DFT results

[hybrid DFT (HSE06)] Zn3WN4 (Pmn21): calculated Eg = 3.87 eV [observed: band gap 4.0 eV (powder, diffuse reflectance)]
[HSE06 with independent particles] Ba3SeO6 (C2/m), wavelength: 193: α_HSE06(193 nm) = 22.81 per μm, HSE06 high-frequency dielectric constant in the independent-particle approximation = 3.64, Abbe number from the HSE06 band structure = 43.2
[DFT (r2SCAN)] PdSr₂O₃(001) (Immm, #71): γ_surf = 0.73 J m⁻²
[Boltzmann equation in r²SCAN+rVV10] rutile SnO₂ (P4₂/mnm, #136): r2SCAN BTE coherent share of κ_lat at room temperature = 0.36 %, κph anisotropy ratio (max/min, 300 K, r2SCAN-BTE) = 1.50, minimum over directions of the lattice thermal conductivity κl at room temperature from r2SCAN Boltzmann transport = 39.89 W/mK, r2SCAN Boltzmann-equation mean phonon linewidth relative to frequency at room temperature = 0.66 %, average κ_lat (r2SCAN+vdW, 300 K) = 46.56 W/mK [observed: thermal conductivity 0.311 W/(cm K) (ceramic, 315 K, 98 wt% SnO2, bulk density 6.5 g/cm3)]
[DFT (r2SCAN)] Cu₄ErGe₂ (P4₂/mnm, #136): ωp,mid/ωp,max (principal values) = 0.66, solar absorptance of a flat surface = 40 %, T_vis (daylight, 10 nm thick film) = 29 %, −ε1/ε2 at 633 nm = 0.14, R(633 nm) = 51 %, reflectance difference between polarizations at 633 nm = 5 points
[DFT (r2SCAN)] Sc₂O(111) (Fd3̄m, #227): E_vac − EF = 3.67 eV
[DFT (r2SCAN)] Hg₄OS₃ (P4̄3m, #215): volumetric mass density = 8.01 g cm⁻³, decomposition energy ΔEd (compound minus competing phases) = 212 meV atom⁻¹, atomization energy per atom = 1.88 eV per atom, DOS at the Fermi level = 0.01 per eV per atom
[Meep, on r²SCAN] RhSr₂O₄ (I4/mmm, #139): polarization extinction ratio (PER) of the wire grid at 248 nm = 20.4 dB, optical transmission through the wire-grid polarizer (WGP) at 248 nm = 53 %
[derived from AMSET without the carriers' screening of phonons (r²SCAN's bands fitted to HSE06's, with spin-orbit coupling), and from the phonons' Boltzmann equation (r²SCAN)] Mo₂Ba₃O₉ (R3̄c, #167): peak n-type ZT at 900 K with the lattice thermal conductivity scaled from 300 K = 0.070
[DFT (r2SCAN)] InSc₃O (Pm3̄m, #221): bandwidth of hyperbolic dispersion = 0.00 eV, C* value in CIELAB colour space = 8, lightness L* = 78, CIELAB red–green component = -8, b* = -1, lowest principal plasma energy = 3.44 eV
[DFT (r2SCAN)] Hf₆CO (P3̄1c, #163): electrical resistivity due to phonon scattering at room temperature in the direction of highest conductivity, calculated with r²SCAN = 42.18 μΩ cm
[r²SCAN+U] MoCu₂O₄(011) (Fddd, #70): γ_surf = 0.14 J m⁻²
[r²SCAN+rVV10] SnO (Pmn2₁, #31): bulk modulus B = 21 GPa [observed: SnO (P4/nmm): bulk modulus 35 GPa]
[DFT (r2SCAN)] Al₂Pd (Fm3̄m, #225): clean-limit London penetration depth (r2SCAN, with any spin-orbit correction) = 27 nm, clean-limit coherence length (r2SCAN, with any SOC correction) = 2787 nm, r2SCAN λ⟨ω²⟩ with spin-orbit correction where applied = 239 meV², logarithmic moment ω_log of the Eliashberg spectral function at the r2SCAN level, after any spin-orbit correction = 17.8 meV, thermodynamic critical field Hc at 0 K = 3 mT
[DFT (r2SCAN)] RhZnLa₃S₇(112̄1) (P6₃, #173): γ_surf = 0.72 J m⁻²
[DFT (r2SCAN)] ErFe6Sn4Ge2 (P6/mmm) (remark: 4f moments left out): magnetic moment = 0.00 Bohr magnetons per atom